Within DFT (PBEsol), Cs₂HI (space group P4/mbm) ((001) biaxial strain, ε = +1%) is found to have a CBM effective mass of 0.60 m0.
CTe2 (space group R-3c) was studied in rVV10, where its atomic volume equals 33.4 A^3/atom.
Si₁₃C (space group Imm2) (P = 15 GPa) was studied in DFT (r2SCAN), where its maximum distance from Si to its first-shell neighbors equals 2.283 Å and its change in cell volume equals -10.95 %.
Within DFT (PBEsol), CsO₃Cl (space group R3m) is found to have a lattice parameter along the a axis of 6.344 Å, a c of 8.301 Å, a mass density of 3.726 g cm⁻³ and a mean nearest-neighbour distance of 1.843 Å. Measurements on CsO3Cl (R3m) find a = 6.424, c = 8.254 Å and a density of 3.57 g/cm³ (hexagonal, 298 K).
Ni₅Ir₃ (space group Cmmm) was studied in DFT (PBEsol), where its DOS near E_F (about ±0.2 eV) equals 1.421 states/eV per atom.
Nb2Pt5Al (space group Pmmm) was studied in WC (remark: doubtful: it includes the strain energy of another functional's geometry), where its heat of formation equals -0.55 eV/atom.
LaSeO (space group Cmce) was studied in TASK, where its onset energy of strong light absorption (abs. coeff. 10/μm) equals 2.980 eV, its optical reflectivity at a wavelength of 589 nm equals 20.60 %, its real refractive index (589 nm) equals 2.662, its extinction coefficient at 589 nm equals 0.024, its real refractive index (193 nm) equals 2.454 and its extinction coefficient at 193 nm equals 0.846.
Within r2SCAN+SOC, WAs (space group I4₁md) (using the WP cell parameters) is found to have a DOS near E_F (about ±0.2 eV) of 0.513 states/eV per atom and an average Fermi velocity of 4.725 10⁵ m/s.
Within DFT (r2SCAN), Ni₂Co₃IrTa₂ (space group Cmmm) is found to have a polycrystalline longitudinal sound velocity of 5.618 km s⁻¹, a shear sound speed (polycrystalline) of 3.150 km s⁻¹ and an elastic-constant Debye temperature T_D of 450.2 K.
Within r2SCAN+rVV10, TiHf₄Se₅Te₅ (space group P3m1) is found to have a lattice parameter along the a axis of 3.816 Å, a c of 32.53 Å, a mass density of 7.264 g cm⁻³, a mean nearest-neighbour distance of 2.730 Å, a shortest Se–X distance (X in the first shell) of 2.571 Å and a maximum distance from Se to its first-shell neighbors of 2.682 Å.
HgPtBa₂N (space group P4/mmm) was studied in DFT (LDA), where its atomic volume equals 24.7 A^3/atom.
Within MS-PBEl, AlB2-type ZrB2 (space group P6/mmm) (+2% uniaxial strain along [0001]) is found to have an atomic volume of 10.4 A^3/atom. In experiments on unstrained ZrB2 (P6/mmm), the volume is 10.18 Å³/atom (diffraction).
36H-SiC (space group P3m1) (+1.5% axial strain in the [0001] direction) was studied in r2SCAN+D4, where its CBM effective mass equals 0.52 m0. Experimentally, unstrained SiC (α, wurtzite, P63mc) has an electron mass of 0.6 m_e.
Ga₄InP₂As₃ (space group Imm2) (-3% strain along the [010] axis, no transverse cell relaxation) was studied in SG4, where its harmonic average of the effective mass of holes over crystal directions equals 0.295 m0.
Within DFT (PBEsol), TcPdO4 (space group P21/c) (remark: doubtful: a missing or small moment may come from starting with too little spin, or none) is found to have a heat of formation of -1.09 eV/atom.
CoMoNb (space group Cm) (P = 2.5 GPa) was studied in hybrid DFT (HSE06), where its DOS near E_F (about ±0.4 eV) equals 0.621 states/eV per atom.
Within DFT (r2SCAN), SnMoV₂ (space group Ama2) ((010) biaxial strain, ε = -0.75%) (remark: doubtful: the average over energy may be far from the value at the Fermi level itself, and can even change the other way) is found to have a DOS near E_F (about ±0.2 eV) of 0.510 states/eV per atom.
MgSc2Se4 (space group P-42m) was studied in DFT (r2SCAN), where its CBM effective mass equals 1.40 m0.
Within DFT (r2SCAN), Al₅IrTa₂ (space group C2/m) is found to have an atomic volume of 15.7 A^3/atom.
LaZn2GeC (space group Cmcm) (+1.6% biaxial strain in the (001) plane, other dimensions held) was studied in DFT (r2SCAN), where its DOS near E_F (about ±0.2 eV) equals 0.411 states/eV per atom, its strain energy equals 5.794 meV atom⁻¹ and its average in-plane stress (σ_xx + σ_yy)/2 (tensile > 0) equals 3.148 GPa.
Cu₅In (space group P3̄m1) was studied in DFT (PBEsol), where its DOS near E_F (about ±0.2 eV) equals 0.281 states/eV per atom.
Li14Mn2O9 (space group P-3) was studied in PBEsol+SOC, where its largest on-site spin moment equals 4.139 Bohr magnetons and its magnitude of the largest atomic orbital magnetic moment equals 0.001 Bohr magnetons.
Bi2Si3O9 (space group P63/m) was studied in SevenNet-l3i5 (machine-learned potential), where its atomic volume equals 14.4 A^3/atom.
AlZr₄N₅ (space group R3̄m) was studied in SOGGA, where its DOS near E_F (about ±0.2 eV) equals 0.238 states/eV per atom.